| Formula | Space group | System | experiment | Method | Remark | Result |
|---|---|---|---|---|---|---|
| Y$_{2}$PdAl | P4/mmm | - | - | r2SCAN meta-GGA | - | incompressibility 77 GPa |
| TaVC | P2$_{1}$/m | (11-1) face | - | r2SCAN meta-GGA | - | surface energy 2.53 J m⁻² |
| kesterite ZnAg₂GeS₄ | I4̄ | - | - | r2SCAN meta-GGA | - | r2SCAN electronic dielectric constant 6.39 |
| Mg$_{8}$Sn$_{8}$Sb$_{15}$Te | C2 | - | - | HSEsol | - | mean atomic volume 33.9 Å^3/atom |
| Ag$_{2}$MgGeTe$_{4}$ | I-4 | (001) face | - | r2SCAN meta-GGA | may be polar | surface energy 0.38 J m⁻² |
| AlSbSe$_{3}$ | Cmc2$_{1}$ | (010) face | - | r2SCAN meta-GGA | on (010), nearest to Sb and Se | E$_{FS}$(H$_{2}$ dissociation, adjacent fragments, r²SCAN) 0.86 eV |
| Cu8Ga | I4/mmm | - | - | r2SCAN+rVV10 | - | heat of formation -0.05 eV/atom |
| Y$_{2}$RhGe | P2$_{1}$/m | - | - | r2SCAN meta-GGA | - | incompressibility 89 GPa |
| HgBeSe$_{2}$ | P-4m2 | - | - | r2SCAN+rVV10 | - | shear modulus 25 GPa; Young's modulus 67 GPa |
| YMg2O3 | Immm | - | - | r2SCAN meta-GGA | - | heat of formation -2.76 eV/atom |
| Re$_{3}$Fe$_{2}$Si$_{3}$ | P6$_{3}$/mcm | - | - | r2SCAN meta-GGA | - | maximum local moment m$_{max}$ 2.14 μB; saturation magnetization 0.00 T; abs((N_↑ − N_↓)/(N_↑ + N_↓)) at E$_{F}$ 0.00 %; energy of the lowest non-ferromagnetic order relative to the ferromagnetic state -116 meV per magnetic atom |
| CaMg$_{2}$Ni$_{9}$ | R-3m | (02-21) face | - | r2SCAN meta-GGA | - | non-dissociative CO$_{2}$ adsorption energy with the r2SCAN functional -2.01 eV |
| Fe(SCN)$_{2}$ | C2/m | - | band gap = 3.2 eV (powder, diffuse reflectance) | HSE06 hybrid DFT | - | computed energy gap 2.92 eV |
| SrCaLaBiO$_{6}$ | Pc | (001) face | - | r2SCAN meta-GGA | may be polar | surface energy 1.25 J m⁻² |
| Ga2SiS | I-42d | - | - | derived from HSE06, and from the study of doping limits (r2SCAN, against HSE06's band edges) | - | doping-limit window width 1.09 eV |
| eulytine (Bi$_{4}$Si$_{3}$O$_{12}$) | - | Zn in an interstitial position (Zn$_{\mathrm{i}}$) | - | r2SCAN, against HSE06's band edges | - | donor transition level below the conduction band minimum 2.35 eV; deepest defect level measured from the nearest band edge 2.35 eV |